* hexagonal MnB2 (#191), [0001] axis strained by +2.4%, remaining dimensions unchanged: DFT-r2SCAN net spin moment 0.0 μB per atom; vs measured: unstrained MnB2 (AlB2 type, P6/mmm): saturation moment per atom = 0.0633 μB
* CdTaNi2 (P4/mmm): DFT-PBEsol (remark: without LO-TO splitting) highest Γ-point phonon frequency 216 cm^-1
* Mg2Al2ZnS6 (C2/m): DFT-PBEsol m_h* (harmonic average over directions) 0.711 m0
* Ta2CrGe3C6 (P3m1): PBEsol+SOC N(E) within ~0.4 eV of E_F 0.361 states/eV per atom, maximum atom-resolved spin moment 1.916 Bohr magnetons, largest orbital moment magnitude on any atom 0.020 Bohr magnetons
* tetragonal Be2CdTe3 (#139): DFT-r2SCAN ΔH_f 0.0 eV atom⁻¹
* rhombohedral Ti2NbMo3 (#166): mBEEF N(E) within ~0.2 eV of E_F 0.650 states/eV per atom
* tetragonal TaP (#109), uniaxial [110] strain of +1.6%: DFT (LDA) cell volume per atom 15 A^3/atom
* chalcopyrite CuInTe2, ε_biax = -2% in the (001) plane: DFT-PBEsol strain energy 4.746 meV per atom, average of the two in-plane principal stresses (tension taken as positive) -1.268 GPa
* triclinic C5H10N10S2 (#2): r2SCAN+D4 (remark: doubtful) m_h* (harmonic average over directions) 7.785 m0
* monoclinic CuPdSn2S6 (#8): rev-vdW-DF2 N(E) within ~0.2 eV of E_F 0.260 states/eV per atom, spin polarization P close to the Fermi level -32.91 %, maximum atom-resolved spin moment 0.213 Bohr magnetons
* tetragonal Pu2Pt2Ga (#127): PET-OMat-S (machine-learned potential) (remark: not the ground state; without LO-TO splitting) highest Γ-point phonon frequency 137 cm^-1
* tetragonal LaAgTiO4 (#129), at 6 GPa: DFT-PBEsol cell volume per atom 12 A^3/atom; vs measured: LaAgTiO4 (P4/nmm) at ambient pressure: volume = 13.31 Å³/atom (diffraction)
* NbHfPt2S8 (C2/m): HSEsol N(E) within ~0.4 eV of E_F 0.183 states/eV per atom
* monoclinic Cd5BeS3Te3 (#8), ε_biax = -3.6% in the (001) plane: DFT-r2SCAN unit cell dimension a 15.50 Å, b-axis length 4.146 Å, lattice parameter c 10.34 Å, calculated density 5.418 g/cm³, nearest-neighbor distance averaged over all atoms 2.472 Å, minimum first-shell distance around S 2.113 Å
* GaNF (C2/m): rVV10 ΔH_f -1.2 eV atom⁻¹
* tetragonal CTe2 (#136): HSE06+D3 (remark: doubtful: two programs disagree under rVV10) m_h* (harmonic average over directions) 0.948 m0